Calculated properties

Ag4CuNiSb2 (Pmm2) by MACE-MPA-0 (machine-learned potential) → V/N 18 A^3/atom
thallium hexafluorosilicate (Fm-3m, no. 225), -1% biaxial strain in the (111) plane by PBEsol → V/N 16 A^3/atom
Ta6NbC7 (Immm, no. 71), +1% biaxial strain in the (010) plane by r²SCAN → V/N 11 A^3/atom
HfSiO4 (Ima2), -1% uniaxial strain along [100] by PBE → V/N 25 A^3/atom; vs experiment: unstrained HfSiO4 (I41/amd): volume 10.73 Å³/atom (diffraction)
TiHfCN (P4/mmm, no. 123) by MS2 → V/N 11 A^3/atom
tetragonal rutile tin dioxide by PBEsol → V/N 12 A^3/atom; vs experiment: volume 11.92 Å³/atom (diffraction)
4H-SiC (P63mc), at 12 GPa by PBE → V/N 10 A^3/atom; vs experiment: SiC (R3m) at ambient pressure: volume 10.33 Å³/atom (diffraction)
Ge2SiC (P-6m2, no. 187) by GFN1-xTB (tight binding) (remark: doubtful: it relaxed to a cell whose proportions differ from the given one's by over 8%) → V/N 26 A^3/atom
MgZn2O3 (P3m1), -3% uniaxial strain along [1-100] by rigid-ion Morse (force field) → V/N 12 A^3/atom
Nb2MnCoSb2 (R3m, no. 160) by PBE → V/N 18 A^3/atom
hexagonal potassium antimonide, +1% biaxial strain in the (0001) plane by PBEsol → V/N 43 A^3/atom; vs experiment: unstrained K3Sb (P63/mmc): volume 42.02 Å³/atom (diffraction)
lanthanum yttrium oxide (P3m1, no. 156), at 5 GPa by vdW-DF-cx → V/N 14 A^3/atom
cotunnite (PbCl2) (Pnma), +3% biaxial strain in the (001) plane by r²SCAN → V/N 27 A^3/atom; vs experiment: unstrained PbCl2 (Pnma): volume 25.91 Å³/atom (diffraction)
ThCr2Si2-type SrPd2Sb2, +0.75% biaxial strain in the (001) plane by PBEsol → V/N 23 A^3/atom
AgIn (P-6m2, no. 187), +1% biaxial strain in the (11-20) plane by PBE → V/N 21 A^3/atom
AlBN2 (P-6m2), at 0.5 GPa by MACE-MPA-0+D3(BJ) (machine-learned potential) → V/N 11 A^3/atom